VNiPt2 (space group Pmmn), (010) surface, no spin by r2SCAN -> electron work function 5.15 eV
(0 1 0) orthorhombic PtGeTe surface (space group Pca2₁, orthorhombic) by r2SCAN+rVV10 -> electron work function 5.09 eV
(1 1 0) tetragonal LuS₂ surface (space group P4/nmm, tetragonal) by r2SCAN+rVV10 -> electron work function 4.19 eV
(2 0 1̄) monoclinic Au₃MgBa₃ surface (space group C2/m, monoclinic) by r2SCAN -> electron work function 2.26 eV
RhGa5 (space group I4/mcm), (001) surface by r2SCAN -> electron work function 4.29 eV
(0001) hexagonal Cu₃CsSe₃ surface (space group P6₃/mcm, hexagonal) by r2SCAN+rVV10 -> electron work function 3.45 eV
TaNiB2 (space group C2/m), (100) surface, no spin by PBEsol -> electron work function 4.52 eV
CuSF (space group P-1), (-111) surface by r2SCAN -> electron work function 5.45 eV
(1 0 2) monoclinic Ni₃Si₂ surface (space group P2₁/m, monoclinic), NM calculation by r2SCAN -> electron work function 4.57 eV
(0 1 1) orthorhombic Co₃Mn₂VGe₃ surface (space group Pnma, orthorhombic) by r2SCAN -> electron work function 4.50 eV
(3 1 0) orthorhombic ZnCo surface (space group C222₁, orthorhombic) by r2SCAN -> electron work function 4.28 eV
(1 1 1) tetragonal Pd₂BaSb₂ surface (space group P4/nmm, tetragonal) by r2SCAN -> electron work function 3.75 eV
Gd2Ir3Zn (space group R-3m), (02-21) surface by r2SCAN -> electron work function 3.83 eV
TaNbN2 (space group P63/mmc), (10-12) surface by r2SCAN -> electron work function 4.08 eV
(1 1 0) tetragonal In₃PdRh₂Ge₄ surface (space group I4/mmm, tetragonal) by r2SCAN -> electron work function 4.16 eV
(0 6 1) orthorhombic IrBa₂Cs surface (space group Cmcm, orthorhombic) by r2SCAN+rVV10 -> electron work function 2.09 eV
(1 3 0) orthorhombic Ag₃Li₄Se surface (space group Cmcm, orthorhombic) by r2SCAN -> electron work function 2.97 eV
(1 1 2̄) monoclinic NiWB₂ surface (space group C2/m, monoclinic), NM calculation by r2SCAN -> electron work function 4.82 eV
(0 1 0) orthorhombic Y₅Ge₆ surface (space group Cmmm, orthorhombic) by r2SCAN -> electron work function 2.86 eV
(2 1 1) tetragonal RuSb₂O₆ surface (space group P4₂/mnm, tetragonal) by r2SCAN -> electron work function 5.17 eV
(101̄3) hexagonal MoTiN₂ surface (space group P6₃/mmc, hexagonal) by r2SCAN -> electron work function 3.60 eV
(1 0 0) orthorhombic Au₆Pt₂Pd₁₉O₃₀ surface (space group Immm, orthorhombic) by r2SCAN -> electron work function 5.62 eV
(0001) CoSn-type SnFe surface by r2SCAN -> electron work function 4.68 eV [observed: SnFe (hexagonal kagome (alternating Fe3Sn and Sn2 layers), P6/mmm): work function 4.1 eV (film, (0001) face, secondary electron cut-off photoemission)]
(123̄0) hexagonal WTe surface (space group P6₃/m, hexagonal) by r2SCAN+rVV10 -> electron work function 5.02 eV